Simulation summary

Calculations on AlAsSnSe [P3m1] with optB88-vdW yield a formation energy of -0.42 eV per atom.
With HSE06 hybrid DFT, we obtain for V2Ti2CN [Pm] a density of states within about 0.2 eV of the Fermi level of 0.343 states/eV per atom.
With r2SCAN meta-GGA, we obtain for orthorhombic AlIn<sub>4</sub>P<sub>3</sub>Sb<sub>2</sub> [Imm2] (lattice parameters set to In<sub>4</sub>AlAs<sub>3</sub>Sb<sub>2</sub> values) a mean distance to the nearest neighbour of 2.657 Å and a mean distance from the P site to its 4 nearest neighbours of 2.619 Å.
Calculations on monoclinic CdP<sub>4</sub> (cadmium tetraphosphide) [P2<sub>1</sub>/c] with PET-MAD-S 1.6 (machine-learned potential) yield a formation energy of -0.13 eV per atom.
Calculations on InPdAu6 [I4/mmm] with r2SCAN meta-GGA yield a volume of 17.5 Å³ per atom.
With SevenNet-l3i5 (machine-learned potential), we obtain for orthorhombic GeMo<sub>2</sub>Si<sub>3</sub> [Amm2] a lowest optical phonon at the zone centre (negative if imaginary) of 87.43 cm⁻¹.
In the lab, ZnTe (F-43m) shows a volume of 28.22 Å³/atom (diffraction). With r2SCAN+SOC, we obtain for rock-salt ZnTe [Fm-3m] a volume of 23.5 Å³ per atom.
With rev-vdW-DF2, we obtain for CdI2-type hafnium diselenide (-0.5% uniaxial strain parallel to [0001]) a lowest optical phonon at the zone centre (negative if imaginary) of 94.74 cm⁻¹, a mean lattice thermal conductivity at 300 K of 8.087 W/(m K), a lattice thermal conductivity across the c axis at 300 K of 10.83 W/(m K), a lattice thermal conductivity along the c axis at 300 K of 2.607 W/(m K) and a mean lattice thermal conductivity at 300 K with a single isotope of each element of 8.170 W/(m K).